Calculated properties

HfZrC2 (space group R-3m), Ge substituting for C, 1 in 32 by DFT-PBE (remark: doubtful: the k-mesh, or the interpolation on it, may be too coarse) => near-Fermi-level density of states (DOS, window half-width ≈ 0.4 eV) 0.116 states/eV per atom
O2 Sn1 (space group Pbca, #61), neutral interstitial Sn (Snᵢ), in the tin-rich limit, using a cell of 48 atoms by DFT-r2SCAN (remark: doubtful: it includes the strain energy of another functional's geometry) => formation energy 5.37 eV
half-Heusler NiMnSb (space group F-43m), (110) surface, 8.3 Å film by DFT-PBEsol => work function Φ 4.24 eV
LiSbTe2 (space group P-421m), (100) surface, 3.7 Å film by DFT-HSE06 (remark: doubtful) => work function Φ 5.11 eV
KO3Cl phase II (space group R3m), (11-20) surface, 8.6 Å film by HSE06@PBE => calculated smallest direct gap 6.962 eV; vs experimental value: bulk KO3Cl (P21/m): band gap = 8.0 eV (reflection and photoemission yield spectra)
(110)-oriented Ag2 Sr1 surface (space group Imma, #74), d_slab = 4.0 Å by DFT-PBEsol => mean nearest-neighbor separation 2.840 Å, film thickness (nucleus to nucleus) 2.719 Å, shortest interatomic contact 2.716 Å
(001)-oriented gamma-LiAlO₂ surface, d_slab = 6.3 Å by LAK => ionization potential 6.69 eV
Nb1 S2 (space group R3̄m, #166), 2D sheet, 3-layer slab by PBE+D3(BJ) => work function Φ 5.33 eV
(010)-oriented orthorhombic ZnSiN₂ surface (space group Pna2₁, #33), d_slab = 9.5 Å by RPBE => ionization potential 5.94 eV
PbSnS2 (space group Amm2), (010) surface, 10.3 Å film by HSE06@PBE => ionization potential 5.23 eV
(100)-oriented Ag1 Al6 surface (space group C2/m, #12), d_slab = 8.7 Å by DFT-PBEsol => surface energy σ 1.15 J/m²
Bi1 Sb1 Te3 (space group Cm, #8) by r2SCAN+D4 (remark: doubtful: the gap is so narrow that the bands may be inverted) => directionally averaged hole effective mass (harmonic mean) 0.037 m_e; vs experimental value: Bi1 Sb1 Te3 (R-3m): hole mass = 0.14 m_e (single crystal, cyclotron mass, p-type metallic sample, Shubnikov-de Haas oscillations)
(100)-oriented C54 TiSi₂ surface, d_slab = 4.8 Å by PW91 (remark: doubtful: it includes the strain energy of another functional's geometry) => surface energy σ 1.90 J/m²
Mo1 S1 Te3 W1 (space group P3m1, #156), substitutional I impurity at the S site (I(S)), site fraction 1/4 by DFT (LDA) (remark: doubtful: it includes the strain energy of another functional's geometry) => ΔE_sub 1.13 eV
Ca2SnPCl3 (space group P4/mmm) by DFT-r2SCAN => near-Fermi-level density of states (DOS, window half-width ≈ 0.4 eV) 0.115 states/eV per atom
Fe6 Mn1 (space group C2/m, #12) by DFT-PBE => magnetic moment per atom 1.99 μB/atom
C5 Ta4 Zr1 (space group R3̄m, #166) by vdW-DF-C09 (remark: doubtful: it includes the strain energy of another functional's geometry) => formation energy from the elements -0.81 eV atom⁻¹
Ge1 N4 Si2 (space group Pm, #6) by DFT-PBE => formation energy from the elements -0.68 eV atom⁻¹
PtPd3Ge4 (space group Cmc21) by DFT-PBE => near-Fermi-level density of states (DOS, window half-width ≈ 0.4 eV) 0.291 states/eV per atom
Ga1 In1 S2 (space group P6₃mc, #186), 2D sheet, 4-layer slab by r2SCAN+D3(BJ) => electron band mass 0.23 m_e
(100)-oriented Si1 V1 Zr1 surface (space group P4/nmm, #129), d_slab = 9.2 Å by DFT-PBE => mean nearest-neighbor separation 2.580 Å, film thickness (nucleus to nucleus) 7.403 Å, shortest interatomic contact 2.485 Å
(010)-oriented C1 Mo1 N2 Ta2 surface (space group Amm2, #38), d_slab = 9.1 Å by DFT-r2SCAN => mean nearest-neighbor separation 2.031 Å, film thickness (nucleus to nucleus) 8.090 Å, shortest interatomic contact 1.992 Å
Ge3 Si2 Sn1 (space group I4̄m2, #119), neutral H in an interstitial position (Hᵢ), supercell of 30 atoms by optB86b-vdW => calculated largest energy gap near the Fermi level 0.217 eV, calculated E_LUMO − E_HOMO 0.000 eV
pyrophanite (MnTiO3) (space group R-3), neutral Mn vacancy, 40-atom cell by DFT-PBEsol => average outward displacement of the defect's nearest neighbors 0.154 Å, largest displacement of a host atom 0.192 Å
(100)-oriented C1 Ge2 Si2 Sn1 surface (space group Imm2, #44), d_slab = 7.7 Å by DFT-PBEsol => calculated bandgap 0.00 eV
Li2 Nb1 O6 Ta1 (space group R3̄, #148) by HSE06@PBE => calculated bandgap 4.73 eV
La1 P2 Ru2 (space group I4/mmm, #139), substitutional Ag impurity at the Ru site (Ag(Ru)), x_Ag = 10% by DFT-r2SCAN => near-Fermi-level density of states (DOS, window half-width ≈ 0.4 eV) 0.472 states/eV per atom
Al1 Co1 Ga1 Ru1 (space group P4mm, #99) by SevenNet-0 (machine-learned potential) => min. optical phonon freq. at Γ (imag. as negative) 109.7 cm⁻¹
BiSbSeTe2 (space group R3m) by rev-vdW-DF2 => length of lattice vector a 4.280 Å, unit-cell edge length c 30.05 Å, crystallographic density D_x 6.948 g cm⁻³, mean nearest-neighbor separation 3.039 Å, average interlayer spacing 10.02 Å
corundum-type V₂O₃ (space group R3̄c, #167) by DFT-PBE (remark: doubtful) => near-Fermi-level density of states (DOS, window half-width ≈ 0.2 eV) 0.318 states/eV per atom, spin polarisation near the Fermi level 41.38 %
α-BeSO₄, neutral F in an interstitial position (Fᵢ), supercell of 30 atoms by DFT-PBEsol => net spin magnetization integrated over the cell 1 μ_B, highest spin magnetic moment among all atomic sites 0.160 μ_B
Al3 Co1 (space group P4/mmm, #123), substitutional Mn impurity at the Co site (Mn(Co)), site fraction 1/8 by DFT (LDA) => near-Fermi-level density of states (DOS, window half-width ≈ 0.4 eV) 0.513 states/eV per atom, spin polarisation near the Fermi level -6.62 %, net spin magnetization integrated over the cell 1.954 μ_B, highest spin magnetic moment among all atomic sites 1.829 μ_B